At the SevenNet-0 (machine-learned potential) level, SnWO5 [Amm2] shows a cell volume per atom of 14.6 Å³ per atom.

According to LDA, Ti [P6/mmm] has a cell volume per atom of 15.9 Å³ per atom. In the lab, Ti (P63/mmc) shows a volume of 17.66 Å³/atom (diffraction).

At the LDA level, ZnMg2O3 [P-3m1] (-0.8% uniaxial strain along [1-100]) shows a cell volume per atom of 9.3 Å³ per atom.

At the PET-OMat-S (machine-learned potential) level, Al6GaSb7 [I-4m2] (+1% biaxial strain in the (001) plane) shows a cell volume per atom of 30.5 Å³ per atom.

According to PBEsol+D4, wurtzite GaSb [P63mc] has a cell volume per atom of 27.8 Å³ per atom.

At the PET-MAD-S 1.6 (machine-learned potential) level, ZnMgSe2 [P3m1] shows a cell volume per atom of 24.5 Å³ per atom.

According to rigid-ion Morse (force field), BaSrSnTiO6 [Pmmm] (+1% uniaxial strain along [001]) has a cell volume per atom of 13.2 Å³ per atom.

At the revPBE level, NbSF2 [P4/mmm] (-3% biaxial strain in the (001) plane) shows a cell volume per atom of 19.0 Å³ per atom.

At the PBEsol level, InGaAs2 [Fdd2] shows a cell volume per atom of 25.3 Å³ per atom.

According to rev-vdW-DF2, SnCuO2 [P4mm] (+0.5% biaxial strain in the (001) plane) has a cell volume per atom of 16.0 Å³ per atom.

According to LDA, Al6TaTi [C2/m] has a cell volume per atom of 15.2 Å³ per atom.

At the PBE level, Ni8CoFe2Mn [C2/m] (+2% uniaxial strain along [100]) shows a cell volume per atom of 11.3 Å³ per atom.

At the PBE+U level, NiMn3O7 [R-3] shows a cell volume per atom of 11.3 Å³ per atom.

According to PBEsol, TiSi3O8 [P2/m] has a cell volume per atom of 8.5 Å³ per atom.

According to GFN1-xTB (tight binding), AlB3N4 [Imm2] (at 0.5 GPa) (remark: doubtful: it relaxed to a cell whose proportions differ from the given one's by over 8%) has a cell volume per atom of 11.1 Å³ per atom.

At the PBE+D3(BJ) level, wurtzite InSb [P6_3mc] shows a cell volume per atom of 34.8 Å³ per atom. In experiments on InSb (F-43m), the volume is 34.12 Å³/atom (diffraction).

At the PBEsol level, GeSiCSn [Pmm2] shows a cell volume per atom of 17.9 Å³ per atom.

At the MACE-MPA-0 (machine-learned potential) level, InAlO3 [R32] (+0.8% biaxial strain in the (11-20) plane) shows a cell volume per atom of 10.9 Å³ per atom.

According to vdW-DF-cx, ZrHgN2 [R-3m] has a cell volume per atom of 13.3 Å³ per atom.

At the SevenNet-0 (machine-learned potential) level, Al5P2As3 [R3m] shows a cell volume per atom of 22.4 Å³ per atom.

At the r²SCAN level, InLi [Pm-3m] shows a cell volume per atom of 19.0 Å³ per atom. Experiment gives InLi (Fd-3m) a volume of 19.53 Å³/atom (diffraction).

According to PET-MAD-S 1.6 (machine-learned potential), TlGaBi2 [P4/mmm] (at 6 GPa) has a cell volume per atom of 25.8 Å³ per atom.

At the PBEsol level, beta-MnO2 [P4_2/mnm] (-1.5% biaxial strain in the (100) plane) shows a cell volume per atom of 9.1 Å³ per atom. Experiment gives unstrained MnO2 (P42/mnm) a volume of 9.25 Å³/atom (diffraction).

At the r2SCAN+D3(BJ) level, cubic ZnRbF3 (+1.5% biaxial strain in the (111) plane) shows a cell volume per atom of 14.0 Å³ per atom. In the lab, unstrained ZnRbF3 (P63/mmc) shows a volume of 14.50 Å³/atom (diffraction).